Computed values

V3ZrSi8 (space group Cm); r²SCAN; density of states within about 0.4 eV of the Fermi level 0.473 states/eV per atom
Cd5ZnP2BiAs (space group Amm2), +3% biaxial strain in (001), no Poisson relaxation; MACE-MPA-0 (machine-learned potential); energy relative to the unstrained cell 9.276 meV/atom; mean in-plane stress, positive in tension 1.694 GPa
In2Hg3S6 (space group P3m1), under uniaxial strain of +3% in the [11-20] direction, other dimensions fixed; rev-vdW-DF2; calculated band gap 0.0 eV
VCdAgF6 (space group P-31c); PBE+U; largest spin moment on one atom 1.890 μB
Li4YNbN4 (space group P2/m); PET-OMat-S (machine-learned potential); energy of formation -1.0 eV/atom
CuNi2Co (space group R3m), +1.2% [11-20] uniaxial strain; GGA-PBEsol; net moment 0.7 μB/atom
Bi2O2Se (space group I4/mmm), biaxially strained by -1.6% in the (001) plane; MACE-MPA-0 (machine-learned potential) (remark: without LO-TO splitting); top optical phonon 436 cm-1
InAl3P4 (space group R3m), +0.75% biaxial strain in the (10-10) plane; GGA-PBE; volume 22 Å³/atom
AlSb, -3% [001] uniaxial strain; GGA-PBEsol; density 4.278 g/cm³; mean distance to the nearest neighbour 2.658 Å; shortest distance from Sb to its first shell of neighbours 2.658 Å; longest distance from Sb to its first shell of neighbours 2.658 Å; mean transverse strain 1.040 %; vs experiment: unstrained AlSb (cubic, F-43m): density = 4.26 g/cm³ (298 K)
SnNbSr2O6 (space group P4/mmm); MACE-MPA-0 (machine-learned potential); elastic constant C44 59.09 GPa; Poisson's ratio (Hill average) 0.269; longitudinal speed of sound in a polycrystal 6.289 km/s; transverse speed of sound in a polycrystal 3.534 km/s; elastic Debye temperature 487.0 K
Mo (space group Im-3m), started as bcc; GGA-PBE; volume 16 Å³/atom; vs experiment: volume = 15.57 Å³/atom (diffraction)
YSc2N3 (space group P-3m1), in the unit cell of Sc2InN3; GGA-PBE; density of states within about 0.2 eV of the Fermi level 0.024 states/eV per atom